Calculated properties

SrNiIrO6 (P312); r2SCAN+U; bulk modulus: 112 GPa
Li<sub>2</sub>CdGe (Fm-3m); r2SCAN meta-GGA; bulk modulus: 45 GPa
BeS (P63mc); r2SCAN meta-GGA; bulk modulus: 97 GPa [lab value: BeS (F-43m): bulk modulus 105 GPa]
Sb<sub>2</sub>Si<sub>3</sub>S<sub>6</sub> (P-1); r2SCAN+rVV10; bulk modulus: 17 GPa
Na₂SnRuO₆ (P2₁/c, no. 14); r2SCAN meta-GGA; bulk modulus: 138 GPa
V<sub>5</sub>GaSb<sub>2</sub> (I4/mcm); r2SCAN meta-GGA; bulk modulus: 105 GPa
Al<sub>2</sub>ZrO<sub>5</sub> (C2/c); r2SCAN meta-GGA; bulk modulus: 212 GPa
CuIn<sub>4</sub>O<sub>3</sub>(OH)<sub>9</sub> (P1); r2SCAN+rVV10; bulk modulus: 110 GPa
BeNb<sub>3</sub>O<sub>6</sub> (Cmc2<sub>1</sub>); r2SCAN meta-GGA; bulk modulus: 154 GPa
CuGaAs₂Se₂ (Cm, no. 8); r2SCAN meta-GGA; bulk modulus: 54 GPa
MgWN<sub>2</sub> (P2<sub>1</sub>/m); r2SCAN meta-GGA; bulk modulus: 246 GPa
strontium mononitride (C2/m); r2SCAN meta-GGA; bulk modulus: 50 GPa
Ti2CrAl5 (P4/mmm); r2SCAN meta-GGA; bulk modulus: 111 GPa
NiN2O2F4 (P21/c); r2SCAN+rVV10; bulk modulus: 46 GPa
Ni(SH)Br (Pmn21); r2SCAN+rVV10; bulk modulus: 58 GPa
Ca3FeO5 (P63/mmc); r2SCAN meta-GGA; bulk modulus: 126 GPa
Ti<sub>2</sub>Co<sub>12</sub>P<sub>7</sub> (P-6); r2SCAN meta-GGA; bulk modulus: 232 GPa
ZrTi<sub>5</sub>C<sub>3</sub> (C2/m); r2SCAN meta-GGA; bulk modulus: 185 GPa
Mg<sub>7</sub>Ga<sub>4</sub> (P-6m2); r2SCAN meta-GGA; bulk modulus: 52 GPa
Ra2PtO2 (I4/mmm); r2SCAN meta-GGA; bulk modulus: 73 GPa
K24Al2Si2Sb6P6Te (P-3); r2SCAN meta-GGA; bulk modulus: 13 GPa
Ir<sub>4</sub>CuIn<sub>4</sub> (Imm2); r2SCAN meta-GGA; bulk modulus: 154 GPa
nickel metavanadate (P2<sub>1</sub>/c); r2SCAN meta-GGA; bulk modulus: 130 GPa
Fe2Ru3RhSn2 (I-42d); r2SCAN meta-GGA; bulk modulus: 216 GPa